How well do first-principles methods describe CoTeO4 (P21/c)?

Band gap
- calculated, r²SCAN+rVV10: 0.34 eV
- calculated, r²SCAN+U+rVV10: 1.23 eV
- calculated, r2SCAN: 0.35 eV
- calculated, r²SCAN+U: 1.25 eV
- calculated, HSE06: 2.01 eV
- expt.: 2.42 eV (dirutile-type monoclinic, optical absorption spectroscopy)

Thermal expansion at 300 K
- calculated, a learned potential, quasi-harmonic to first order, on a structure that the potential relaxed and DFT didn't: 5.8 10⁻⁶/K
- expt.: 11.36 10⁻⁶/K (along b, 298 K, synchrotron powder diffraction)
- expt.: 6.729 10⁻⁶/K (along c, 298 K, synchrotron powder diffraction)